DFT results

When AlMo3Nb3Sn in R3 is calculated with r2SCAN, the enthalpy of formation is -0.21 eV atom⁻¹.
When delafossite CuTaN2 in R-3m (no spin) is calculated with r2SCAN, the enthalpy of formation is -0.70 eV atom⁻¹.
We ran PBE on B10Ho3W2 in C2/m and found that its enthalpy of formation is -0.50 eV atom⁻¹.
We ran r2SCAN on K2Pd3Te4 in Fmmm and found that its enthalpy of formation is -0.70 eV atom⁻¹.
We ran r2SCAN on MnO6Sn2 in P42/mnm and found that its enthalpy of formation is -1.87 eV atom⁻¹.
We ran r2SCAN on Na6Mn5Te8 in C2 and found that its enthalpy of formation is -0.85 eV atom⁻¹.
We ran r2SCAN on Al2CsF8Rb in P4/mmm and found that its enthalpy of formation is -3.61 eV atom⁻¹.
We ran r²SCAN+rVV10 on Te12Th3Y4 in C2/m and found that its enthalpy of formation is -1.51 eV atom⁻¹.
We ran PBE on caesium antimonide in Pm-3m and found that its enthalpy of formation is -0.23 eV atom⁻¹.
In experiments on BiTeBr (P3m1), the formation enthalpy is -127.2 kJ/mol (298 K, from decomposition vapour pressure data). We ran r²SCAN+rVV10 on bismuth telluride bromide in Pnma and found that its enthalpy of formation is -0.52 eV atom⁻¹.
We ran r2SCAN on MgHf in Pm-3m and found that its enthalpy of formation is 0.21 eV atom⁻¹.
We ran r2SCAN on B5CK in I4/mmm and found that its enthalpy of formation is -0.19 eV atom⁻¹.